Simulation summary

tetragonal Y2MgSiO6 (I4/m, #87) was studied in PBEsol (remark: without LO-TO splitting), where its highest-frequency Γ mode without LO–TO splitting equals 799 1/cm. YInO3 (Pnma) (at 6 GPa) was studied in PBEsol (remark: without LO-TO splitting), where its highest-frequency Γ mode without LO–TO splitting equals 638 1/cm. In the lab, YInO3 (P63cm) at ambient pressure shows a highest zone-centre phonon of 611 cm⁻¹ (powder, 295 K, Raman). tetragonal Ga2Se2Te (I4_1md, #109) was studied in HSE06 (remark: without LO-TO splitting), where its highest-frequency Γ mode without LO–TO splitting equals 288 1/cm. Within r²SCAN, B2NP (Pmn21) (remark: without LO-TO splitting) is found to have a highest-frequency Γ mode without LO–TO splitting of 991 1/cm. monoclinic tetrafluoroethylene (C2F4) (P2_1/c, #14) was studied in HSE06+D3 (remark: without LO-TO splitting), where its highest-frequency Γ mode without LO–TO splitting equals 1949 1/cm. tetragonal Pd-In-Al compound Pd2InAl (P4/mmm, #123) was studied in MACE-MPA-0 (machine-learned potential) (remark: without LO-TO splitting), where its highest-frequency Γ mode without LO–TO splitting equals 262 1/cm. Within r²SCAN, tetragonal Ti-Re-Ni compound Ti3ReNi2 (P4/mmm, #123) (remark: without LO-TO splitting) is found to have a highest-frequency Γ mode without LO–TO splitting of 313 1/cm. Sc2Se2Te (Immm) was studied in LDA (remark: without LO-TO splitting), where its highest-frequency Γ mode without LO–TO splitting equals 259 1/cm. monoclinic C2H3AgClN (P2_1/m, #11) was studied in rVV10 (remark: without LO-TO splitting), where its highest-frequency Γ mode without LO–TO splitting equals 3021 1/cm. Within r²SCAN, monoclinic NbAsP (C2/m, #12) ([001]–[010] shear strain: +1.2%) (remark: without LO-TO splitting) is found to have a highest-frequency Γ mode without LO–TO splitting of 375 1/cm. Within MACE-MPA-0 (machine-learned potential), hexagonal Ba-Ag-Cu-Bi compound Ba2AgCuBi2 (P-6m2, #187) (remark: without LO-TO splitting) is found to have a highest-frequency Γ mode without LO–TO splitting of 131 1/cm. rhombohedral Pb3HgS3Se (R3m, #160) was studied in PBEsol (remark: without LO-TO splitting), where its highest-frequency Γ mode without LO–TO splitting equals 224 1/cm. Within PBEsol, tetragonal hafnium niobium titanium nitride (HfNbTi2N4) (I4/mmm, #139) (remark: without LO-TO splitting) is found to have a highest-frequency Γ mode without LO–TO splitting of 630 1/cm. monoclinic GaIn3Se3S (Cm, #8) (under 4 GPa) was studied in rVV10 (remark: without LO-TO splitting), where its highest-frequency Γ mode without LO–TO splitting equals 285 1/cm. Within HSE06, Fr2BaSrF6 (Fm-3m) (-2% biaxial strain in the (111) plane) (remark: doubtful: the cell may not be fully relaxed; without LO-TO splitting) is found to have a highest-frequency Γ mode without LO–TO splitting of 427 1/cm. Within r²SCAN, tetragonal Os-Ga compound OsGa3 (P4_2/mnm, #136) ((001) biaxial strain, ε = -1.2%) (remark: without LO-TO splitting) is found to have a highest-frequency Γ mode without LO–TO splitting of 326 1/cm. D022 VPd3 (I4/mmm) was studied in MEAM (force field) (remark: without LO-TO splitting), where its highest-frequency Γ mode without LO–TO splitting equals 268 1/cm. NaCaLaBr6 (P3) (-0.75% biaxial strain in the (11-20) plane) was studied in PBEsol (remark: without LO-TO splitting), where its highest-frequency Γ mode without LO–TO splitting equals 149 1/cm. Ta2Nb2AsN3 (Pmm2) (-0.8% biaxial strain in the (001) plane) was studied in PBEsol (remark: without LO-TO splitting), where its highest-frequency Γ mode without LO–TO splitting equals 546 1/cm. Si (Ia-3) was studied in PET-OMat-S (machine-learned potential) (remark: without LO-TO splitting), where its highest-frequency Γ mode without LO–TO splitting equals 448 1/cm. Measurements on Si (diamond cubic, Fd-3m) find a highest zone-centre phonon of 520 cm⁻¹ (single crystal, micro-Raman). Ba2IrCu (R3m) (at 2 GPa) was studied in HSE06 (remark: without LO-TO splitting), where its highest-frequency Γ mode without LO–TO splitting equals 195 1/cm. monoclinic InGaBAlP4 (Pm, #6) (-3.6% uniaxial deformation along [001], cell otherwise fixed) was studied in HSE06 (remark: without LO-TO splitting), where its highest-frequency Γ mode without LO–TO splitting equals 687 1/cm. hexagonal Mo2BSn (P6_3/mmc, #194) was studied in PET-OMat-S (machine-learned potential) (remark: without LO-TO splitting), where its highest-frequency Γ mode without LO–TO splitting equals 624 1/cm. orthorhombic Ga2InSb2As (Imm2, #44) was studied in r²SCAN (remark: without LO-TO splitting), where its highest-frequency Γ mode without LO–TO splitting equals 249 1/cm. cubic dicobalt silicide (Co2Si) (Fm-3m, #225) ((001) biaxial strain, ε = +1%) was studied in r²SCAN (remark: without LO-TO splitting), where its highest-frequency Γ mode without LO–TO splitting equals 426 1/cm. Within PBEsol, BaAgZnGa2 (I-4m2) (remark: without LO-TO splitting) is found to have a highest-frequency Γ mode without LO–TO splitting of 172 1/cm. Within PBEsol, cubic scandium aluminum nitride (Sc3AlN4) (Pm-3m, #221) (-0.75% [001] uniaxial strain) (remark: without LO-TO splitting) is found to have a highest-frequency Γ mode without LO–TO splitting of 572 1/cm. Within rVV10, trigonal vanadium tin platinum sulfide (V2SnPtS8) (P3m1, #156) (remark: without LO-TO splitting) is found to have a highest-frequency Γ mode without LO–TO splitting of 362 1/cm. Within PBEsol, orthorhombic SrGeSn2O6 (Imm2, #44) (remark: without LO-TO splitting) is found to have a highest-frequency Γ mode without LO–TO splitting of 718 1/cm. Within r²SCAN, cubic Na3TeF (Pm-3m, #221) (under 4 GPa) (remark: without LO-TO splitting) is found to have a highest-frequency Γ mode without LO–TO splitting of 310 1/cm. rhombohedral beryllium zinc sulfide (BeZn3S4) (R3m, #160) (+2.4% [1-100] uniaxial strain) was studied in r²SCAN (remark: without LO-TO splitting), where its highest-frequency Γ mode without LO–TO splitting equals 594 1/cm. Within PET-MAD-S 1.6+D3(BJ) (machine-learned potential), trigonal Zr3S2Se4 (P-3m1, #164) ((0001) biaxial strain, ε = +2%) (remark: without LO-TO splitting) is found to have a highest-frequency Γ mode without LO–TO splitting of 307 1/cm.